CaO (P63/mmc) / r2SCAN+D4 / calculated band gap 3.70 eV [measured: CaO (Fm-3m): band gap 7.0 eV]
tetragonal YCrSi (#129) / PBEsol+DMFT (remark: not the ground state) / largest paramagnetic-state d-shell local moment at long times 1.089 μB / largest instantaneous d-shell magnetic moment 2.307 μB / quasiparticle mass renormalization 1.736
cubic Mg2Sr (#227) / SevenNet-l3i5 (machine-learned potential) (remark: without LO-TO splitting) / highest phonon wavenumber at q = 0 (without LO–TO splitting) 201 cm-1
rhombohedral TlO3Cl (#160) / DFT-r2SCAN / ε(0) 15.7
Nb3Pd (Pm-3n) / PET-OMat-S (machine-learned potential) / volume per atom 17.6 Å³ per atom
orthorhombic HfPtZn (#63) / DFT-HSE06 / frequency of the lowest Γ-point optical mode (negative values denote imaginary frequencies) 63.96 cm-1
monoclinic Rb2BaThTe4 (#10) / PET-OMat-S+D3(BJ) (machine-learned potential) / volume per atom 41.7 Å³ per atom
trigonal RbPbSbCl6 (#149) / DFT-PBEsol / volume per atom 35.1 Å³ per atom
rhombohedral Rb3Sc2AlSb3H3 (#146) / DFT-PBEsol / volume per atom 28.9 Å³ per atom
tetragonal Sn2PbSi5 (#111), uniaxial strain ε = -2.25% along [001] / PBEsol+SOC / density of states within about 0.2 eV of the Fermi energy 0.034 states/eV per atom
Hf2ZrTa3Cr6 (Cmmm) / DFT-r2SCAN / magnetization M 0.69 μB per atom
orthorhombic Ti3Zr (#65) / DFT-PBEsol / E_f 0.10 eV atom⁻¹
HfRh4Zn2Si (P4/mmm) / DFT (LDA) / volume per atom 13.5 Å³ per atom
orthorhombic ZnSiN2 (Pna21), -0.5% biaxial strain in the (001) plane / TASK / calculated band gap 4.76 eV
YZrCu2 (Fm-3m) / DFT-r2SCAN / density of states within about 0.2 eV of the Fermi energy 1.012 states/eV per atom / ⟨vF⟩ 2.973 10⁵ m/s / spin polarization near EF 44.23 % / maximum local spin moment 0.409 μB / direction-averaged Drude plasma frequency 4.741 eV / direction-averaged ρλ 9.924 10⁻¹⁶ Ω m²
PbCl2 (P21/m), +0.5% biaxial strain in the (100) plane / DFT-HSE06 / calculated smallest valence-to-conduction band gap at the same k-point 4.718 eV / energy relative to the unstrained structure 0.146 meV atom⁻¹ / mean in-plane normal stress in the tension-positive convention 0.146 GPa [measured: unstrained PbCl2 (orthorhombic, Pnma): band gap 4.88 eV (298 K)]
tetragonal Mg2PtSn (#123) / vdW-DF3-opt2 / density of states within about 0.2 eV of the Fermi energy 0.392 states/eV per atom
L12 VRh3, uniaxial strain ε = +0.75% along [111] / HSE12 (remark: without LO-TO splitting) / highest phonon wavenumber at q = 0 (without LO–TO splitting) 257 cm-1
Ti (P6/mmm), +1.5% uniaxial strain along [0001], other dimensions held / GFN1-xTB (tight binding) / energy relative to the unstrained structure 4.541 meV atom⁻¹ / uniaxial stress (+ tensile, − compressive) 3.489 GPa
hexagonal Zr6PtBi2 (#189) / OFR2 / volume per atom 22.3 Å³ per atom
A15 Ta3Sn, uniaxial strain ε = -1.5% along [111] / r2SCAN-L / volume per atom 18.7 Å³ per atom [measured: unstrained Ta3Sn (Pm-3n): volume 18.36 Å³/atom (diffraction)]
rhombohedral Mg5ZnO6 (#155), under biaxial strain of -1% in the (0001) plane / OFR2 / calculated band gap 2.93 eV
trigonal Y2ZrRh3 (#164) / r2SCAN+SOC / density of states within about 0.2 eV of the Fermi energy 0.595 states/eV per atom
tetragonal YVO4 (yttrium orthovanadate) (#125) / SCAN (remark: doubtful: it includes the strain energy of another functional's geometry) / E_f -3.31 eV atom⁻¹